We ran SOGGA on AsLiSr [P4/nmm] and found that its volume is 22.6 Å³/atom. Experiment gives AsLiSr (Pnma) a volume of 23.13 Å³/atom (295 K, diffraction).
When LaRuSi3 [I4mm] is calculated with PBEsol, the volume is 17.7 Å³/atom.